lanthanum gold nitride (LaAuN) (space group P4/nmm, #129) by DFT-HSE06 => calculated Eg^SOC 0.00 eV
LiYSn (space group Pnma) by DFT-r2SCAN => calculated Eg^SOC 0.00 eV
TaBTe (space group R-3m, #166) by DFT-HSE06 => calculated Eg^SOC 0.00 eV
Y2NiIr2 intermetallic (space group Immm, #71) by DFT-r2SCAN => calculated Eg^SOC 0.00 eV
Sr2MgAu4Ga3 (space group P-4m2) by DFT-r2SCAN => calculated Eg^SOC 0.00 eV
indium bismuth antimonide (In2BiSb) (space group I-42d, #122) by DFT-HSE06 => calculated Eg^SOC 0.00 eV
PtSbS (space group Pca2_1, #29) by DFT-HSE06 => calculated Eg^SOC 0.00 eV; vs measured: PtSbS (P213): band gap 0 eV (a metal, no gap)
VNi5Pt6 intermetallic (space group Cmmm, #65) by DFT-r2SCAN => calculated Eg^SOC 0.00 eV